DFT results

1. ordered In0.25Ga0.75N (space group P-4m2, no. 115), +1.5% strain applied along the [100] axis: hybrid DFT (HSE06) calculated lowest direct band-gap energy E_dir 1.977 eV; vs measured: In0.25Ga0.75N (alloy, wurtzite, P63mc): band gap = 2.71 eV (film, spectroscopic ellipsometry)
2. fluorite-type PtSn2 (space group Fm-3m): DFT (LDA) C44 24.19 GPa, ν_VRH 0.388, polycrystalline longitudinal sound velocity 3.734 km/s, polycrystalline transverse sound velocity 1.600 km/s, θD^el 192.0 K
3. CaGe4O9 (space group C2, no. 5): DFT-PBEsol G_VRH 43.40 GPa, Young's modulus (Voigt–Reuss–Hill average) 116.1 GPa, ν_VRH 0.338, polycrystalline longitudinal sound velocity 6.168 km/s, polycrystalline transverse sound velocity 3.054 km/s
4. ordered AlSb0.75As0.25 (space group Pm-3m, no. 221): hybrid DFT (HSE06) E_f -0.01 eV per atom
5. Hf2GaN (space group R3m, no. 160): SCAN E_f -1.24 eV per atom
6. zircon ScVO4: PET-OMAD-S (machine-learned potential) G_VRH 43.62 GPa, Young's modulus (Voigt–Reuss–Hill average) 119.5 GPa, C11 256.7 GPa, C12 77.53 GPa, C13 103.0 GPa, C33 300.4 GPa
7. Ba2Pt2Zn (space group R-3m, no. 166), at the lattice parameters of Ba2Rh2Zn: DFT (LDA) electronic DOS in a window of about ±0.2 eV centered on the Fermi energy 0.407 states/eV per atom
8. Mo3SnS7Te (space group P3m1): HISS+SOC electronic DOS in a window of about ±0.4 eV centered on the Fermi energy 0.054 states/eV per atom
9. Al3PSb2 (space group I-4m2, no. 119), biaxial ε∥ = -1%, (110) plane: r2SCANh calculated bandgap 1.59 eV
10. SbSeO (space group I4/mmm, no. 139): M06-SX calculated bandgap 0.71 eV
11. TiIn6 (space group Fm-3m, no. 225): r2SCAN+D3(BJ)-ATM average volume per atom 23.8 Å^3/atom
12. Pt2NiGa (space group P4/mmm, no. 123): hybrid DFT (HSE06) (remark: doubtful: the run may have ended in a false, metastable or unconverged electronic or spin state) C44 92.87 GPa, maximum local spin moment 1.133 μ_B
13. hexagonal close-packed Ru, +3% uniaxial deformation along [0001], cell otherwise fixed: N12 calculated bandgap 0.00 eV; vs measured: unstrained Ru (P63/mmc): band gap = 0 eV (a metal, no gap)
14. ZrSnPtS6 (space group P3m1, no. 156), +1.5% [11-20]/[1-100] shear strain: rev-vdW-DF2 elastic strain energy 0.857 meV atom⁻¹, τ 0.855 GPa
15. GeO2 (space group C2, no. 5): r2SCAN+D3(BJ)-ATM average ε∞ 2.606, n∞ (orientational average) 1.614; vs measured: GeO2 (P42/mnm): electronic permittivity = 4.1 (in the basal plane); GeO2 (amorphous): refractive index = 1.607 (at 589 nm)
16. SrYCd4 (space group I-4m2): DFT (r2SCAN) nearest-neighbor distance averaged over all atoms 2.950 Å, lattice parameter a 4.355 Å, c-axis lattice parameter 17.89 Å, average Cd-site bond length (3 nearest neighbors) 2.762 Å
17. CaP2N4 (space group Cc): DFT (r2SCAN) lattice parameter a 6.896 Å, length of lattice vector b 11.50 Å, c-axis lattice parameter 5.325 Å, calculated density 3.219 g/cm³, nearest-neighbor distance averaged over all atoms 1.729 Å, β (conventional cell) 129.5 °
18. Y2IrSi (space group Amm2, no. 38), -2% strain applied along the [001] axis: DFT-PBEsol average volume per atom 21.2 Å^3/atom
19. AgGaGeSe4 (space group I-4, no. 82), +2.4% uniaxial deformation along [100], cell otherwise fixed: GW (G₀W₀@HSE06) calculated lowest direct band-gap energy E_dir 2.525 eV; vs measured: unstrained Ag0.5Ga0.5Ge0.5Se2 (alloy, I-42d): band gap = 1.85 eV (optical absorption)
20. ordered Sc0.25Ga0.5Al0.25N (space group Amm2, no. 38), -0.75% strain applied along the [100] axis: rSCAN calculated bandgap 2.92 eV
21. Hf2CuC (space group P6_3/mmc, no. 194): DFT-PBEsol E_f -0.45 eV per atom
22. ZnInAlS4 (space group I-4, no. 82): DFT (r2SCAN) me* 0.28 m_e
23. CoCr2SnO6 (space group R3, no. 146): DFT-PBEsol magnetization M 0.30 μB/atom
24. Ga3N2As (space group P3m1, no. 156): MS2 calculated bandgap 0.00 eV
25. In5GaSe3S3 (space group P3m1), +2.25% biaxial strain in the (0001) plane, other dimensions held: rVV10 (remark: without LO-TO splitting) highest-frequency Γ mode without LO–TO splitting 252 cm-1
26. CdIn2PbO6 (space group R3, no. 146): DFT (r2SCAN) (remark: without LO-TO splitting) highest-frequency Γ mode without LO–TO splitting 596 cm-1
27. Lu3C (space group Immm, no. 71): rev-vdW-DF2 average volume per atom 22.0 Å^3/atom
28. zinc-blende MgSe (space group F-43m), +3% biaxial strain in the (110) plane: DD-r2SCANH calculated bandgap 4.05 eV; vs measured: unstrained MgSe (zincblende, F-43m): band gap = 4.0 eV
29. PtRhCuAl (space group P4_2/mmc, no. 131): DFT-PBEsol compression modulus 219 GPa
30. RhAl (space group P4/mmm), on the lattice of AgAl: DFT-PBEsol in-plane ρλ product 10.33 10⁻¹⁶ Ω m², ρ0 × λ (∥ c) 6.690 10⁻¹⁶ Ω m²
31. HfIn5 (space group Cmmm, no. 65): LAK electronic DOS in a window of about ±0.2 eV centered on the Fermi energy 0.447 states/eV per atom
32. V4NiPd (space group Cmmm), -1.5% biaxial strain in the (001) plane: DFT (LDA) calculated bandgap 0.00 eV